First-principles data

| compound | symmetry | system | method | remark | cell volume per atom [Å^3/atom] | observed |
|---|---|---|---|---|---|---|
| tetragonal KLaZr$_2$O$_6$ | #121 | +2.4% equibiaxial strain in (001) | r2SCAN | - | 14.4 | - |
| orthorhombic NiIn$_4$ | #68 | -1% equibiaxial strain in (001) | PBE | - | 23.2 | - |
| tetragonal WO$_3$ | #113 | +2.4% equibiaxial strain in (001) | r2SCAN | - | 14.2 | unstrained WO3 (P21/c): volume = 13.24 Å³/atom (diffraction) |
| rhombohedral ScLaBiRuO$_6$ | #146 | - | PBEsol | - | 12.6 | - |
| tetragonal FeRuCo$_3$Ni$_3$ | #115 | - | PBE | - | 11.4 | - |
| trigonal MgSnN$_2$ | #156 | at 10 GPa | PBEsol | - | 13.1 | - |
| monoclinic ordered Ga$_2$Se$_{1.5}$Te$_{1.5}$ | #6 | - | PBEsol | - | 28.0 | - |
| hexagonal NaBr | #194 | initial structure: P$\bar{6}$2m | PET-MAD-S 1.6 (machine-learned potential) | - | 27.1 | NaBr (Fm-3m): volume = 26.65 Å³/atom (305 K, diffraction) |
| wurtzite CdS | P63mc | started as wurtzite | r2SCAN | - | 25.5 | volume = 25.12 Å³/atom (diffraction) |
| tetragonal NaCuS | #129 | - | LDA | - | 15.6 | - |
| cubic LaFeTe$_3$ | #221 | - | LDA | doubtful | 25.7 | - |
| WCrSe4 | P-6m2 | - | rev-vdW-DF2 | - | 19.7 | - |
| orthorhombic TiTa$_2$W$_2$C$_5$ | #44 | - | PET-OMat-S (machine-learned potential) | - | 10.7 | - |
| monoclinic In$_2$AlAs$_3$ | #6 | under uniaxial strain of +2.4% in the [100] direction | r2SCAN | - | 26.7 | - |
| orthorhombic ordered AlP$_{0.75}$As$_{0.25}$ | #38 | - | PBEsol | - | 21.0 | - |
| CoAgAl2 | P4/mmm | -1% biaxial strain in the (001) plane | PET-OMat-S (machine-learned potential) | - | 14.0 | - |